Simulation summary

r²SCAN0 gives Cl substituting for Se in BeZn3Se4 [P-43m] (1 in 16) a calculated largest energy gap near the Fermi level of 1.914 eV, a calculated E_LUMO − E_HOMO of 1.205 eV, a net magnetic moment of the simulation cell (spin only) of 1 μB and a maximum local spin moment of 0.064 μB. r²SCAN+rVV10 predicts that the (001) surface of MnSbSe2Br [Pnma] (12.7 Å film) (remark: not the ground state) has a maximum local spin moment of 4.566 μB. In the lab, Cr2B (I4/mcm) shows a volume of 9.67 Å³/atom (diffraction). DFT-r2SCAN gives orthorhombic Cr2B a mean atomic volume of 9.2 Å3/atom. OFR2 predicts that Ga2Ta5C3 [R-3m, #166] has a density of electronic states g(E) within roughly 0.4 eV on either side of the Fermi level of 0.277 states/eV per atom. HSE06+D3 predicts that an isolated sheet of ordered Hf0.8Zr0.2Se2 [C2/m, #12] (2 layers) has a calculated smallest valence-to-conduction band gap at the same k-point of 1.721 eV. r²SCAN+D3(BJ) predicts that a sheet of ZrSe3 [P21/m] (1 layer) has an ionization energy of 5.62 eV. RPA@r²SCAN predicts that Li3PSO3 [Cm, #8] (remark: doubtful: it includes the strain energy of another functional's geometry) has an alloy formation enthalpy from the I-42m parent compounds Li3PO4 and Li3PS4 of 67.18 meV/atom. DFT (LDA) gives CdTl2GeS4 [I-42m, #121] (remark: doubtful: it includes the strain energy of another functional's geometry) a formation energy per atom of -0.50 eV atom⁻¹. DFT (LDA) predicts that the neutral O_{i} defect in NiNb4P [P4/mcc, #124] (24-atom cell) has a density of electronic states g(E) within roughly 0.4 eV on either side of the Fermi level of 0.790 states/eV per atom. DFT-PBEsol predicts that the neutral V_{Ti} defect in Al3ZnTi2 [P63/mmc, #194] (36-atom cell, from the pure elements) has a formation enthalpy of 2.65 eV. AM05 predicts that a neutral Re-on-W antisite in W2ReO9 [Cmmm] (24-atom cell, from the pure elements) (remark: doubtful: it includes the strain energy of another functional's geometry) has a formation enthalpy of 2.11 eV. DFT-r2SCAN predicts that O substituting for S (site 2 of 3) in La3CuSiS7 [P63] (1 in 14) has a lattice constant a of 10.19 Å, a lattice constant c of 5.958 Å, an average nearest-neighbor distance at the doped site of 1.990 Å and a relative change in mean atomic volume of -2.161 %.